Sr4Pd5P5 (Cmcm): calculated and measured properties

Volume. In the lab it is 20.08 Å³/atom (diffraction). Calculations give 20.28 Å³/atom with DFT-r2SCAN.